NaVO2F2 (P21): calculated and measured properties

### Volume
| source | value | notes |
|---|---|---|
| r2SCAN+rVV10 | 12.4 Å³/atom | calculated |
| DFT-PBE | 13.53 Å³/atom | calculated |
| DFT (r2SCAN) | 12.65 Å³/atom | calculated |
| expt. | 12.96 Å³/atom | diffraction |